Computed values

Task: estimate the HSE result for Pb3ZnSTe3 in R3m (remark: doubtful: this method may have relaxed the cell to another structure than the given one).
Answer: calculated smallest direct gap 1.142 eV

Task: estimate the DD-RSH-CAM result for CsSbS<sub>2</sub> in R-3m.
Answer: calculated smallest direct gap 2.028 eV

Task: estimate the vdW-DF result for SrZnC<sub>2</sub>O<sub>6</sub> in R-3.
Answer: calculated smallest direct gap 4.865 eV

Q: What does HSE give for KLuO<sub>2</sub> in P6<sub>3</sub>/mmc?
A: The calculated smallest direct gap is 5.335 eV.

Task: estimate the HSE result for brownmillerite Sr<sub>2</sub>In<sub>2</sub>O<sub>5</sub> in Ima2 (+1.6% strain along the [100] axis, no transverse cell relaxation).
Answer: calculated smallest direct gap 2.248 eV

In experiments on BN (hexagonal (layered), P63/mmc), the smallest direct gap is 6.42 eV (film, 300 K, photocurrent excitation spectroscopy).
Q: What does LDA give for h-BN in P63/mmc?
A: The calculated smallest direct gap is 4.493 eV.

Task: estimate the MVS result for Ca<sub>2</sub>NI in P6<sub>3</sub>/mmc (pressure: 0.5 GPa).
Answer: calculated smallest direct gap 3.031 eV

In the lab, unstrained AgAlS2 (I-42d) shows a band gap of 3.19 eV (single crystal, 300 K, thermoreflectance).
Task: estimate the HSE result for AgAlS<sub>2</sub> in P3m1 (shear strain of +3.38% between the [0001] and [11-20] directions).
Answer: calculated smallest direct gap 2.937 eV, energy relative to the unstrained cell 1.442 meV/atom and shear stress 0.733 GPa

Task: estimate the GGA-PBEsol result for ordered Cd<sub>0.75</sub>Zn<sub>0.25</sub>S<sub>0.75</sub>Te<sub>0.25</sub> in R3m.
Answer: calculated smallest direct gap 0.726 eV

Q: What does HSE give for ordered CdGe<sub>0.5</sub>Si<sub>0.5</sub>P<sub>2</sub> in I-4?
A: The calculated smallest direct gap is 2.088 eV and the hole mass (harmonic mean over directions) is 0.276 m_e.

Task: estimate the r2SCAN50 result for AgAlTe<sub>2</sub>O<sub>8</sub> in C2/m.
Answer: calculated smallest direct gap 6.430 eV

Task: estimate the DSH result for InAlS<sub>3</sub> in R3c.
Answer: calculated smallest direct gap 2.926 eV

Task: estimate the LDA+SOC result for Fr<sub>2</sub>KH<sub>3</sub> in I4/mmm.
Answer: calculated smallest direct gap 1.788 eV

Q: What does GLLB-SC give for SrPb<sub>2</sub>O<sub>2</sub>I<sub>2</sub> in C2/m ((001)-plane biaxial strain: +3%, cell clamped out of plane)?
A: The calculated smallest direct gap is 4.521 eV.

Q: What does WC give for ordered In<sub>1.25</sub>Ga<sub>0.25</sub>Al<sub>0.5</sub>O<sub>3</sub> in P1 (biaxially strained by +3% in the (100) plane)?
A: The calculated smallest direct gap is 1.757 eV.

Q: What does LDA give for InAl<sub>5</sub>AsSb<sub>5</sub> in P3m1?
A: The calculated smallest direct gap is 0.556 eV.